Simulation summary

Crystal; Symmetry; Method; Mean atomic volume [Å³/atom]; measured
CoSi; Pnma; PBE+rVV10L; 11.6; -
monoclinic As1 In4 P1 Sb2; #6; DFT-r2SCAN; 31.1; -
monoclinic Be1 Hg2 Zn1; #4; DFT-PBEsol; 17.7; -
orthorhombic Cu1 Li2 O2; #71; DFT-PBE; 10.1; volume 9.85 Å³/atom (diffraction)